First-principles data

At the vdW-DF-C09 level, cubic Ag-Pb compound AgPb (Pm-3m) shows a density of electronic states g(E) within roughly 0.2 eV on either side of the Fermi level of 0.343 states/eV per atom, an average vF of 11.46 10⁵ m/s, an isotropic shear modulus μ (Hill approximation) of 11.35 GPa, an E_Hill of 32.33 GPa, an elastic tensor component C11 of 76.20 GPa and an elastic tensor component C12 of 67.61 GPa.
According to SevenNet-l3i5 (machine-learned potential), orthorhombic ordered Ba0.5Ca0.5TiO3 (Amm2) has a V/N of 13 Å^3/atom.
According to DFT-PBEsol, MgGeN2 (P3m1) (remark: doubtful: two programs disagree under PBEsol) has an E_f of -0.5 eV per atom.
At the DFT (LDA) level, Mo5Al3 (I4/mcm) shows a calculated band gap of 0.0 eV.
According to DFT-PBEsol, monoclinic ordered Mg0.5Cd0.25Zn0.25O (Pm) (+2% biaxial strain in the (001) plane, other dimensions held) has a calculated band gap of 1.1 eV.
According to DFT (r2SCAN), hexagonal Y3CH5 (P-62m) has a V/N of 13 Å^3/atom.
At the DFT-PBEsol level, Zn2HfSnO6 (R3) (-2.4% biaxial strain in the (11-20) plane) shows an energy relative to the unstrained structure of 12.58 meV/atom and a mean biaxial stress (tension positive) of -7.377 GPa.
According to PBE+D3(BJ), MgCd2ZnO4 (Cm) has a calculated band gap of 0.5 eV.
At the DFT-PBEsol level, In2PAs (P3m1) shows a lattice parameter along the a axis of 4.221 Å, a length of lattice vector c of 6.938 Å, a calculated density of 5.204 g/cm³, an average nearest-neighbor distance of 2.572 Å and a closest interatomic contact involving indium of 2.555 Å.
At the RPBE level, BaB2S4 (Cc) (-1.2% biaxial strain in the (100) plane) shows an average electron effective mass of 1.23 m₀.
At the DFT-PBE level, monoclinic GeSn2N4 (Pm) shows a V/N of 15 Å^3/atom.
At the DFT-PBE level, TiO2-B (-1% uniaxial strain along [010]) shows a lattice parameter along the a axis of 12.34 Å, a lattice parameter b of 3.722 Å, a length of lattice vector c of 6.644 Å, a calculated density of 3.637 g/cm³, an average nearest-neighbor distance of 1.860 Å and a shortest bond length from Ti to its first coordination sphere of 1.777 Å. As measured, TiO2 (C2/m) has a = 12.197, b = 3.754, c = 6.535 Å (on the paper's own axes). As measured, unstrained TiO2 (TiO2(B), monoclinic, C2/m) has a density of 3.73 g/cm³.
According to DFT (r2SCAN), trigonal cadmium mercury zinc oxide CdHg3Zn2O6 (P3m1) (at 6 GPa) has a volume change of -5.606 %.
According to DFT-PBE, tetragonal ScPb2SbO6 (P4/mmm) (at 8 GPa) has a V/N of 13 Å^3/atom.
According to DFT (r2SCAN), cubic ordered Al0.25In0.75P (P-43m) (+2% uniaxial strain along [110]) has a low-frequency dielectric constant of 12.
According to PW91, tetragonal ordered Hf0.5Ti0.5N (P4/mmm) (-1% biaxial strain in the (001) plane) has a density of electronic states g(E) within roughly 0.2 eV on either side of the Fermi level of 0.397 states/eV per atom and an average vF of 7.407 10⁵ m/s.
At the PET-OMAD-S+D3(BJ) (machine-learned potential) level, AuInCl4 (C2/m) shows a V/N of 24 Å^3/atom.
At the DFT-PBE level, gamma-TiAl shows a K0 of 114 GPa. Experiment gives TiAl (γ, P4/mmm) a bulk modulus of 110 GPa (298 K).
At the WC level, tetragonal ordered AlP0.5Sb0.5 (P4/mmm) (at 6 GPa) shows a density of electronic states g(E) within roughly 0.2 eV on either side of the Fermi level of 0.473 states/eV per atom.
According to DFT (r2SCAN), rhombohedral calcium titanium oxide CaTiO3 (R3m) has a calculated direct gap Eg,dir of 3.567 eV. Experimentally, CaTiO3 (orthorhombic perovskite, Pnma) has a smallest direct gap of 3.5 eV (Gamma-Gamma, approximate).
According to PET-MAD-S 1.6+D3(BJ) (machine-learned potential), elpasolite Cs2LiLaCl6 (at 1.5 GPa) has a V/N of 28 Å^3/atom.
According to RPBE, orthorhombic Au-Cu-Sn compound AuCuSn2 (Pnnm) has a density of electronic states g(E) within roughly 0.2 eV on either side of the Fermi level of 0.344 states/eV per atom.
According to PBEsol+SOC, orthorhombic Al-Mo-Pt compound AlMoPt2 (Pmm2) has a density of electronic states g(E) within roughly 0.2 eV on either side of the Fermi level of 0.570 states/eV per atom and an average vF of 3.380 10⁵ m/s.
According to DFT-PBEsol, Pb2HfTiO6 (P4/mmm) (at 6 GPa) (remark: doubtful) has an average electron effective mass of 0.71 m₀.